Calculated properties

We ran r²SCAN on InGa₂AsSb₂ (I4̄m2) (+1% axial strain along [100] at fixed cross-section) and found that its mean distance to the nearest neighbour is 2.624 Å, its shortest distance from In to its first shell of neighbours is 2.790 Å and its longest distance from In to its first shell of neighbours is 2.793 Å.
We ran GGA-PBEsol on ordered Rb₀.₈Li₀.₂F (R3̄m) and found that its volume is 19.1 Å³/atom.
We ran PET-OMat-S (machine-learned potential) on WCr2B3 (Amm2) and found that its lowest optical phonon at the zone centre (negative if imaginary) is 128.8 cm⁻¹.
When Na₂Ni₂O₃ (P2₁/c) is calculated with r²SCAN, the net moment is 0.00 μB/atom.
When ZrAg₂ (I4/mmm) is calculated with GGA-PBE, the density is 8.839 g/cm³, the mean distance to the nearest neighbour is 2.918 Å, the lattice constant a is 3.569 Å, the lattice constant c is 9.055 Å and the mean distance from the Zr site to its 10 nearest neighbours is 2.966 Å.
When ZrTa₇C₈ (P2/m) (under 5 GPa pressure) is calculated with r²SCAN, the lattice constant a is 5.476 Å, the lattice constant b is 3.163 Å, the lattice constant c is 10.49 Å, the density is 13.50 g/cm³, the mean distance to the nearest neighbour is 2.223 Å and the shortest distance from Ta to its first shell of neighbours is 2.205 Å.
We ran PET-MAD-S 1.6+D3(BJ) (machine-learned potential) on AuScCl₄ (C2/m) and found that its lowest optical phonon at the zone centre (negative if imaginary) is -113.1 cm⁻¹.
When TaWS₂Se₂ (P6̄m2) (biaxially strained by +3% in the (0001) plane) is calculated with PBE+D3(BJ), the volume is 20.3 Å³/atom.
When K₂As₂SnS₆ (P3̄) (+1.5% [112̄0] uniaxial strain) is calculated with GGA-PBEsol, the lattice constant c is 7.202 Å, the density is 3.209 g/cm³, the mean distance to the nearest neighbour is 2.467 Å, the shortest distance from S to its first shell of neighbours is 2.276 Å, the longest distance from S to its first shell of neighbours is 2.579 Å and the mean transverse strain is -0.450 %. As measured, unstrained K2As2SnS6 (P-3) has a = 6.717, c = 7.204 Å (single crystal, single-crystal X-ray diffraction). As measured, unstrained K2As2SnS6 (phase not stated) has a density of 3.18 g/cm³ (calculated from X-ray cell).
We ran PET-OMat-S (machine-learned potential) on Sn₃As₄ (P4̄3m) and found that its shear modulus (Hill average) is 28.05 GPa, its Young's modulus (Hill average) is 67.27 GPa, its elastic constant C11 is 66.45 GPa, its elastic constant C12 is 22.72 GPa, its elastic constant C44 is 33.13 GPa and its Poisson's ratio (Hill average) is 0.199.
We ran LDA on CuGaO2 (Cmc21) (+1.6% uniaxial strain along [001], other dimensions held) (remark: doubtful) and found that its density of states within about 0.2 eV of the Fermi level is 0.189 states/eV per atom.
When InGaAlP3 (P3m1) is calculated with PET-OMat-S (machine-learned potential), the volume is 22.6 Å³/atom.
We ran GGA-PBE on ordered Si₀.₅Sn₀.₅ (Fm3̄m) (remark: doubtful) and found that its mean Fermi velocity is 12.64 10⁵ m/s.
We ran LDA on AgCoO2 (P4/mmm) (remark: not the ground state) and found that its density of states within about 0.2 eV of the Fermi level is 1.082 states/eV per atom, its mean Fermi velocity is 2.063 10⁵ m/s, its spin polarisation near the Fermi level is -71.56 % and its largest spin moment on one atom is 2.648 μB.
When ordered Hf₀.₅Zr₀.₅O₂ (I4₁/a) is calculated with LDA, the volume is 10.7 Å³/atom.
We ran MACE-MPA-0 (machine-learned potential) on HfTaReZn (F-43m) and found that its shear modulus (Hill average) is 42.81 GPa, its Young's modulus (Hill average) is 118.6 GPa, its elastic constant C11 is 195.2 GPa, its elastic constant C12 is 161.8 GPa, its elastic constant C44 is 78.73 GPa and its Poisson's ratio (Hill average) is 0.386.
When Co2SiO4 (Fd-3m) (+2.4% biaxial strain in the (110) plane) is calculated with GGA-PBEsol, the net moment is 0.86 μB/atom.
We ran GGA-PBE on TiWO₅ (I4mm) (under 9 GPa pressure) and found that its lattice constant a is 5.127 Å, its lattice constant c is 8.793 Å, its density is 4.478 g/cm³ and its mean distance to the nearest neighbour is 1.825 Å.
When Pb₃Hg₃STe₅ (Pmmm) is calculated with SCAN (remark: doubtful: it includes the strain energy of another functional's geometry), the energy of formation is -0.15 eV/atom.
We ran WC on PdMnSb (F4̄3m) (constrained to the NiMnSb lattice) and found that its density of states within about 0.2 eV of the Fermi level is 0.207 states/eV per atom, its mean Fermi velocity is 9.536 10⁵ m/s, its spin polarisation near the Fermi level is 93.55 % and its largest spin moment on one atom is 3.609 μB. Experimentally, unstrained PdMnSb (half-Heusler, F-43m) has an ordered moment of 3.95 μB (for Mn, spin moment only, XMCD sum rules).
We ran GGA-PBE on ordered Si₀.₅Ge₀.₅ (P6̄m2) (biaxially strained by -1% in the (101̄0) plane) (remark: without LO-TO splitting) and found that its top optical phonon is 465 cm-1. Experiment gives Si0.5Ge0.5 (diamond-type random alloy, Fd-3m) a highest zone-centre phonon of 490 cm⁻¹ (film, 300 K, Raman scattering).
When Mo₂SSe₂Te (P3m1) is calculated with LDA, the calculated smallest direct gap is 0.900 eV.
When GeSiO4 (P321) (at 3 GPa) is calculated with r²SCAN, the lattice constant a is 4.943 Å, the lattice constant c is 8.860 Å, the density is 2.917 g/cm³, the mean distance to the nearest neighbour is 1.653 Å, the shortest distance from Ge to its first shell of neighbours is 1.707 Å and the longest distance from Ge to its first shell of neighbours is 1.737 Å.
When Sr₂Au₃Sb₃O₈ (R32) is calculated with GGA-PBE, the calculated band gap is 0.00 eV.
We ran GGA-PBEsol on NaCdC₁₂ (P6/mmm) and found that its energy of formation is 0.06 eV/atom.
When Cr₂SiO₄ (Fddd) (+3% axial strain along [001] at fixed cross-section) is calculated with GGA-PBE, the calculated smallest direct gap is 1.635 eV.
When Nb4VN5 (P-6m2) (+1% biaxial strain in the (0001) plane) is calculated with GGA-PBE, the density of states within about 0.2 eV of the Fermi level is 0.147 states/eV per atom.
We ran GGA-PBEsol on Sn2GeSi (Pmm2) (+1.5% biaxial strain in the (001) plane) and found that its longest distance from Si to its first shell of neighbours is 2.613 Å and its strain normal to the (001) plane is -1.388 %.
We ran r²SCAN on SnSi3S8 (C2) (+5.4% shear strain between [010] and [001]) (remark: doubtful) and found that its hole mass (harmonic mean over directions) is 0.960 m_e.
When w-InN (biaxially strained by -2.25% in the (0001) plane) is calculated with GGA-PBEsol, the volume is 15.0 Å³/atom. In the lab, unstrained InN (P63mc) shows a volume of 15.39 Å³/atom (diffraction).
We ran GGA-PBEsol on LiNi₃Cu₃Ga (Amm2) and found that its volume is 11.3 Å³/atom.
We ran GGA-PBE on Fe₂CoPt₅ (P4/mmm) and found that its net moment is 1.24 μB/atom.